Sc2CO in No. 123 by DFT (r2SCAN) -> resistivity at 300 K 19.3 μΩ cm
Ba(IO3)(NO3) in No. 31 by r2SCAN+rVV10 -> calculated band gap 3.64 eV
TiW2NiB3 in No. 63 by r2SCAN+rVV10, from the Fermi surface -> mean plasma frequency 3.79 eV
SnTaN2 in No. 194 by DFT (r2SCAN) (remark: the magnetic order is undecided) -> largest atomic moment 0.21 μB, size of the spin polarisation at Fermi level 4 %
BaPtV2O8 in No. 12 by DFT (r2SCAN) -> holes' distance to the next band at their edge 0.48 eV, electrons' least distance to the next band, among the states near their edge 0.22 eV, holes' least distance to the next band, among the states near their edge 0.33 eV
CaPb3Cl4F4 in No. 99 by DFT (r2SCAN) -> highest vibration at Γ, without the longitudinal shift 373 cm⁻¹, strongest Raman line between 120 and 400 cm⁻¹ 165 cm⁻¹, scattering efficiency of the strongest Raman line between 120 and 400 cm⁻¹ 64.6 10⁻⁹ per cm and steradian, scattering efficiency of all the Raman lines between 120 and 400 cm⁻¹, longitudinal ones aside 246.1 10⁻⁹ per cm and steradian, share of the strongest Raman line between 120 and 400 cm⁻¹ in the spectrum's area 21 %
Y2NiTe6 in No. 38 by r2SCAN+rVV10 -> width of the hyperbolic range of photon energy 1.52 eV, chroma C* 6, lightness L* 76, redness a* -3, yellowness b* 6, least plasma energy over polarisations 0.59 eV
LiSn in No. 74 by DFT (r2SCAN) -> volume 20.7 Å³ per atom [experiment: LiSn (P2/m): volume 20.53 Å³/atom (diffraction)]
PtSnS in No. 29 by HSE06 with spin-orbit coupling -> excess of the least direct gap over the band gap by HSE06 with spin-orbit coupling 0.20 eV, narrowing of HSE06's band gap by spin-orbit coupling -0.01 eV
Tl3(TeO3)F in No. 160 by DFT (r2SCAN) -> density 7.88 g/cm³, energy above competing phases 34 meV/atom, cohesive energy 3.42 eV/atom
LiCuSi in P-3m1 by DFT (r2SCAN) -> net magnetic moment 0.00 μB per atom
PdAl in P213 by PBEsol with the coupling to phonons -> Sommerfeld coefficient γ 1.42 mJ/(mol K²)
Ba2LuBiO6 in No. 225 by hybrid DFT (HSE06) -> calculated least direct gap 3.45 eV
Zr3Pb in No. 63 by DFT (r2SCAN) -> density 8.70 g/cm³, energy above competing phases 18 meV/atom, cohesive energy 5.20 eV/atom, states at Fermi level 0.66 per eV per atom
YRhGa in No. 62 by r2SCAN, from the optical spectrum -> plasma energy of the free electrons 3.74 eV
Ca(HSeO3)2·H2O in No. 2 by r2SCAN+rVV10 -> density 3.28 g/cm³, energy above competing phases -5 meV/atom, cohesive energy 4.02 eV/atom